NbWS2Se2 in P-6m2 was studied in GFN1-xTB (tight binding), where its mean atomic volume equals 17.4 A^3/atom.
Within PBEsol, FeCoB2 in I-4m2 (+1% uniaxial strain along [100]) is found to have a mean atomic volume of 7.7 A^3/atom.
tetragonal LaC2 in I4/mmm (-0.8% uniaxial strain along [001]) was studied in r²SCAN, where its mean atomic volume equals 17.0 A^3/atom. Experimentally, unstrained LaC2 (I4/mmm) has a volume of 16.95 Å³/atom (diffraction).
Within PBE+U, Cr4Mn3NaO12 in Im-3 is found to have a mean atomic volume of 10.3 A^3/atom.